mBEEF gives a neutral missing Sn atom (VSn) in MgZn3Sn2O8 [C2/m] (28-atom host supercell) a net spin magnetic moment per cell of 4 μ_B and a largest on-site spin moment of 0.737 μ_B.

hybrid DFT (HSE06) predicts that the (11-20) surface of KAsF6 [R-3m] (11.2 Å film) has a mean NN distance of 1.877 angstrom, a film thickness (nucleus to nucleus) of 10.09 angstrom and a minimum interatomic distance of 1.721 angstrom.

DFT (PBEsol) predicts that the (100) surface of SrTiNiAs2 [I-4m2] (5.9 Å thick film) has an E_vac − EF of 3.97 eV.

DFT (r2SCAN) gives the (010) surface of ZnTiN2 [Pna21] (6.5 Å film) an electron affinity (EA) of 2.50 eV.

HISS predicts that the (110) surface of FePt5Zn4 [P4/mmm] (4.0 Å thick film) has a theoretical bandgap of 0.00 eV.

DFT (PBEsol) gives the (101) surface of MoCo3Al2 [P4/mmm] (10.5 Å thick film) a N(E) within ~0.2 eV of EF of 0.791 states/eV per atom.

SevenNet-0 (machine-learned potential) predicts that Zn substituting for Cu in MgPd2Cu [C2/m] (1 in 8) has an energy of substitution of -0.85 eV.

HSE12s gives Te substituting for P in ZrIrP [Pnma] (1 in 8) a N(E) within ~0.4 eV of EF of 0.216 states/eV per atom.

DFT (r2SCAN) gives the (010) surface of PbSnS2 [C2/m] (16.4 Å thick film) (remark: doubtful: the cells may differ in a second way, such as a distortion that only some of them made, so their differences needn't come from the stated change) an IP of 4.46 eV.

DFT (PBEsol) predicts that TaPd3 [Pmmn] has an enthalpy of formation of -0.51 eV/atom. When TaPd3 (I4/mmm) is measured, the formation enthalpy is -144.4 kJ/mol (direct synthesis calorimetry at 1473 K).

DFT (r2SCAN) gives a Pt-for-Cu substitution (PtCu) in chalcopyrite CuBSe2 (substitution level 1/10) an energy of substitution of 1.42 eV.

HISS gives SrCo3B2 [P6/mmm] a N(E) within ~0.4 eV of EF of 0.130 states/eV per atom.

DFT (PBEsol) gives the (010) surface of barite-type TlO4Cl (8.6 Å thick film) a theoretical Eg (direct) of 4.566 eV.

WC gives a sheet of NbPtS2Te2 (remark: doubtful) an E_vac − EF of 4.57 eV.

DFT (LDA) gives a Ge-for-Al substitution (GeAl) in L21 Co2FeAl (substitution level 1/8) (remark: doubtful: it includes the strain energy of another functional's geometry) an energy of substitution of 0.50 eV.

N12 gives an Au-for-In substitution (AuIn) in silver indium selenide [R-3m] (substitution level 1/7) (remark: doubtful: it includes the strain energy of another functional's geometry) an energy of substitution of 0.93 eV.

DFT (r2SCAN) gives Fe3Co6Ni4Pd2 [Cm] (remark: doubtful: it includes the strain energy of another functional's geometry) an enthalpy of formation of 0.05 eV/atom.

hybrid DFT (HSE06) gives a film with its surfaces parallel to the (101) planes of cadmium oxide (≈10 Å thick, Cd → Zn substitution at the outermost Cd sites) a theoretical Eg (direct) of 2.216 eV.

DFT (r2SCAN) gives the (110) surface of Ag2Cu7 [I4/mmm] (3.9 Å thick film) (remark: doubtful) a N(E) within ~0.2 eV of EF of 0.301 states/eV per atom.

SOGGA predicts that CuSbTe [Pnma] has a volume per atom of 27.3 Å3/atom.

HSE12 gives the (100) surface of Na2ZnPH [P2_1/m] (12.0 Å thick film) an IP of 2.64 eV.

vdW-DF2 predicts that the (001) surface of MnP-type nickel monosilicide (5.5 Å thick film) has a surface energy of 1.30 J/m².

HISS predicts that a Ga-for-Cr substitution (GaCr) in rocksalt chromium nitride (substitution level 1/16) (remark: not the ground state; doubtful) has a net spin magnetic moment per cell of 45 μ_B.

DFT (PBEsol) gives Ti4FePd3 [P4/mmm] a N(E) within ~0.2 eV of EF of 1.011 states/eV per atom, a G_VRH of 56.57 GPa, a Young's modulus E in the Hill approximation of 153.7 GPa, a second-order elastic constant C11 of 273.4 GPa, a second-order elastic constant C12 of 109.6 GPa and a second-order elastic constant C13 of 146.6 GPa.

DFT (PBEsol) predicts that a neutral Mg-on-Pd antisite in MgZrPdCu [F-43m] (32-atom cell, from the pure elements) has a ΔEf of 1.84 eV.

DFT (PBEsol) predicts that C substituting for N (site 1 of 7) in Zr2Ti2Cr3N7 [R3m] (14.3% C) has a N(E) within ~0.4 eV of EF of 0.457 states/eV per atom, a spin polarization near EF of 14.80 %, a net spin magnetic moment per cell of 5.825 μ_B and a largest on-site spin moment of 2.100 μ_B.

DFT (r2SCAN) predicts that K2HfH6 [P-62m] has an enthalpy of formation of -0.43 eV/atom.

SevenNet-0 (machine-learned potential) predicts that Mn4AlSnC2 [P-6m2] (remark: not the ground state) has a volume per atom of 11.9 Å3/atom.

DFT (r2SCAN) gives neutral interstitial O (O_i) in SrPbTeO6 [P312] (vs. pure elements, 27 atoms/cell) a ΔEf of 1.38 eV.

hybrid DFT (HSE06) predicts that a Ge-for-Al substitution (Ge_Al) in VAl12 [Im-3] (substitution level 1/24) has an energy of substitution of 0.03 eV.

MACE-MPA-0 (machine-learned potential) predicts that KScSeS [C2/m] has an enthalpy of formation of -1.68 eV/atom.

hybrid DFT (HSE06) gives Y3Cu9ZnGa5 [C2/m] (near pair) a N(E) within ~0.4 eV of EF of 0.393 states/eV per atom.